Simulation summary

* ordered Si0.5Ge0.5 (#160), +1.6% isotropic strain within the (0001) plane: GGA-PBEsol lattice strain perpendicular to the (0001) planes -0.657 %
* Ba3In2O6 (I4/mmm), +1.2% uniaxial strain along [001]: GGA-PBEsol ⟨ε_⊥⟩ -0.282 %
* Sc2InGaO6 (R3): r²SCAN volume 11.5 Å3/atom
* TiReS2Se2 (#156): PW91 net magnetic moment μ 0.14 Bohr magnetons per atom
* 6H-TiBaO3, +1% strain applied along the [0001] axis: SevenNet-0+D3(BJ) (machine-learned potential) strain energy 0.982 meV/atom, uniaxial tensile stress (negative in compression) 2.358 GPa
* ordered Ge0.125Si0.875 (#6), [010]–[100] shear strain: +4.5%: PET-OMat-S (machine-learned potential) strain energy 6.549 meV/atom, τ 2.224 GPa
* SnB2CGe (#46), pressurized to 9 GPa: LAK average DOS within approximately ±0.2 eV of the Fermi level 0.142 states/eV per atom
* TlCsCl3 (#225), +2% strain applied along the [110] axis: LDA strain energy 0.512 meV/atom, uniaxial tensile stress (negative in compression) 0.255 GPa
* Bi2O2Te (#160): rev-vdW-DF2 E_f -0.75 eV/atom
* NaSb (#194): r²SCAN E_f 0.27 eV/atom [observed: NaSb (P21/c): formation enthalpy = -64 kJ/mol (298 K, thermochemical tables)]
* Ni5Ge3 (#15), -2% strain applied along the [001] axis: PET-OMAD-S (machine-learned potential) strain energy 2.461 meV/atom, uniaxial tensile stress (negative in compression) -3.238 GPa
* AlIn2P3 (#156), constrained to the In2AlAs3 lattice: HSE06@PBE calculated minimum direct energy gap 1.266 eV
* ordered Hf0.25Ti0.75O2 (#8): HSEsol calculated minimum direct energy gap 4.519 eV
* macedonite (TiPbO3), +1.5% isotropic strain within the (001) plane: GGA-PBEsol volume 12.6 Å3/atom [observed: unstrained TiPbO3 (P4mm): volume = 12.68 Å³/atom (298 K, diffraction)]
* BeFe2V (#225): SevenNet-0 (machine-learned potential) volume 10.4 Å3/atom
* SnGeS4, sheet: MACE-MPA-0 (machine-learned potential) E_f -0.27 eV/atom
* TiZn2GeO6 (#146): GGA-PBE ε(0) 22.6
* LuRbSe2 (#166): SevenNet-0+D3(BJ) (machine-learned potential) volume 28.8 Å3/atom [observed: volume = 29.06 Å³/atom (153 K, diffraction)]
* HgZn3S4 (Pm), +1% biaxial strain in the (010) plane: PET-OMAD-S (machine-learned potential) volume 20.8 Å3/atom
* Ga4PAs2Sb (#38), constrained to the In4PAs2Sb lattice: r2SCANh (remark: doubtful: the step to a band edge, which was taken from another method's bands, may not hold here) calculated band gap 0.36 eV
* VTi3C2N2 (#160), -3% isotropic strain within the (0001) plane: PET-MAD-S 1.6 (machine-learned potential) strain energy 27.11 meV/atom, ⟨σ_∥⟩ (tension positive) -15.73 GPa
* Al2RhRu (#225), constrained to the RuCoAl2 lattice: r²SCAN calculated band gap 0.00 eV
* Sn3Ag5Co4 (#156): MACE-MPA-0 (machine-learned potential) G_Hill 18.24 GPa, VRH Young's modulus 51.50 GPa, elastic modulus C11 164.3 GPa, elastic modulus C12 92.58 GPa, elastic modulus C13 71.19 GPa, elastic modulus C33 109.0 GPa
* Pd4SiGe (P-6m2), at 3 GPa: GGA-PBEsol calculated band gap 0.00 eV
* wurtzite GaN: LDA ε(0) 10.0 [observed: static permittivity = 9 (hexagonal, 298 K)]
* Hf2Ta3C5 (#12), constrained to the Ta3Ti2C5 lattice: GGA-PBE mean NN distance 2.198 Å, avg. NN distance at the Hf site (6 neighbors) 2.224 Å
* Al8Au4Y (#139): PET-OMat-S (machine-learned potential) elastic modulus C44 10.22 GPa, Poisson's ratio (Voigt–Reuss–Hill average) 0.379
* InYN2 (#166), constrained to the ScInN2 lattice: GGA-PBE G_Hill 121.0 GPa, VRH Young's modulus 314.5 GPa, elastic modulus C11 452.8 GPa, elastic modulus C12 181.5 GPa, elastic modulus C13 172.2 GPa
* ordered WS1.5Se0.5, 2D sheet, uniaxial ε = +1.5% along the shortest lattice translation: HSE06@PBE calculated band gap 2.41 eV
* ordered MoS0.5Se1.5 (#187), +1.5% isotropic strain within the (0001) plane: PBE+D3(BJ) volume 19.6 Å3/atom
* SbAlO3 (#99), pressurized to 2 GPa: LDA hole effective mass (harmonic mean over directions) 0.406 mₑ
* Ti2HfBa3O9 (#25), +1.6% axial strain along [010] at fixed cross-section: GGA-PBE (remark: doubtful) hole effective mass (harmonic mean over directions) 1.335 mₑ